Computed values

[PBE] tetragonal MgLa2Ni2 (P4/mbm), Zn_Ni center, 12.5% Zn doping: electronic density of states near the Fermi level (within about 0.4 eV) = 0.797 states/eV per atom
[PBE] orthorhombic NbPS (Immm), S_P× center, 30-atom supercell, elemental reference states: defect formation energy = 0.44 eV
[PBE+D3(BJ)] trigonal ordered In0.25Ga0.75Se (P3m1), Pb_In center, substitution level 1/4: substitution energy = 1.39 eV
[MACE-MPA-0 (machine-learned potential)] InAlO3 (C2/m): atomic volume = 12.2 A^3/atom
[LDA] CdAlInO4 (Imma): atomic volume = 11.9 A^3/atom
[PBE] W3Mo (Cmmm): electronic density of states near the Fermi level (within about 0.2 eV) = 0.484 states/eV per atom
[LDA] trigonal NbMoS3Se (P3m1) (remark: doubtful): electronic density of states near the Fermi level (within about 0.4 eV) = 0.376 states/eV per atom
[rVV10] tetragonal PbSn4Se5 (I4/mmm), (110) facet, slab thickness = 9.0 Å: VBM depth below vacuum = 4.17 eV
[LDA] orthorhombic TiNb7N8 (Pmm2), V_N× center (site 3 of 4), 32-atom supercell, elemental reference states (remark: doubtful: it includes the strain energy of another functional's geometry): defect formation energy = 3.67 eV
[PBEsol] monoclinic ZrNb (P2_1/m): a = 3.019 Å, cell length b = 4.596 Å, c lattice constant = 5.765 Å, density ρ = 7.800 g/cm³, average nearest-neighbor distance ⟨dNN⟩ = 2.821 Å, conventional unit cell angle β = 101.4 °
[LAK] orthorhombic ordered GaSe0.5S0.5 (Pmn2_1), (110) facet, slab thickness = 10.4 Å (remark: doubtful: it includes the strain energy of another functional's geometry): surface energy σ = 0.52 J m-2
[RPBE] rock-salt HfN (Fm-3m), (001) surface, 18.2 Å film: work function = 1.82 eV [observed: HfN (Fm-3m): work function = 3.7 eV]
[r2SCAN] hexagonal ZrC (zirconium carbide) (P6_3mc), Ga_Zr center (site 1 of 3), substitution level 1/18: a = 3.624 Å, c lattice constant = 17.11 Å, ⟨d⟩ from the doped site to its 4 NNs = 2.133 Å, relative change in volume per atom = -1.143 %
[PBEsol] orthorhombic BaMg2PbSb (Pmm2): formation energy from the elements = -0.54 eV atom⁻¹
[MACE-MPA-0 (machine-learned potential)] Ge3SSeTe (P3m1), neutral S vacancy, 24-atom cell, from the pure elements: defect formation energy = 1.50 eV
[r2SCAN] orthorhombic K4HfCS6 (Imm2): formation energy from the elements = -1.14 eV atom⁻¹
[PBEsol] α-alumina: elastic constant C44 = 141.4 GPa, Poisson's ratio from the Hill-averaged bulk and shear moduli = 0.239, polycrystalline longitudinal elastic wave velocity vl = 10.62 km/s, polycrystalline transverse sound velocity = 6.224 km/s, θD from elastic constants = 1004 K [observed: C44 = 146 GPa (sapphire (corundum), 298 K), Poisson's ratio = 0.23 (ceramic, sintered), longitudinal speed of sound = 10.88 km/s (295 K, Voigt-Reuss-Hill average of measured elastic constants), transverse speed of sound = 6.373 km/s (polycrystal, 298 K, ultrasonic interferometry), Debye temperature = 1026 K (from elastic constants, from Voigt-Reuss-Hill speeds of measured elastic constants)]
[r2SCAN] La7Sc (P-6m2) (remark: doubtful: the cell and its end members may not have kept one structure): ΔH_mix from the P63/mmc end members Sc and La = 19.04 meV/atom
[PBE] hexagonal close-packed technetium, (0001) facet, slab thickness = 13.2 Å: average nearest-neighbor distance ⟨dNN⟩ = 2.606 Å, slab thickness between the outermost nuclei = 10.87 Å, minimum atomic pair distance r_min = 2.588 Å
[PBE] orthorhombic Na2Au3 (Immm), (100) facet, slab thickness = 9.5 Å: average nearest-neighbor distance ⟨dNN⟩ = 2.842 Å, slab thickness between the outermost nuclei = 7.151 Å, minimum atomic pair distance r_min = 2.675 Å
[RPBE] orthorhombic TiO2 (titanium dioxide) (Pnma) (remark: doubtful: it includes the strain energy of another functional's geometry): formation energy from the elements = -2.94 eV atom⁻¹ [observed: TiO2 (phase not stated): formation enthalpy = -938.7 kJ/mol (298 K)]
[RPBE] chalcopyrite copper gallium diselenide, (110) facet, slab thickness = 4.0 Å (remark: doubtful: it includes the strain energy of another functional's geometry): surface energy σ = 0.18 J m-2
[r2SCAN] orthorhombic BaH2 (barium hydride) (Pnma), (100) facet, slab thickness = 13.3 Å: VBM depth below vacuum = 4.96 eV
[PBEsol] orthorhombic ordered W0.5Mo0.5N (Pmm2), V_N× center (next to 2 Mo and 4 W), simulation box of 32 atoms: average outward displacement of the defect's nearest neighbors = -0.023 Å, largest host-atom relaxation distance = 0.035 Å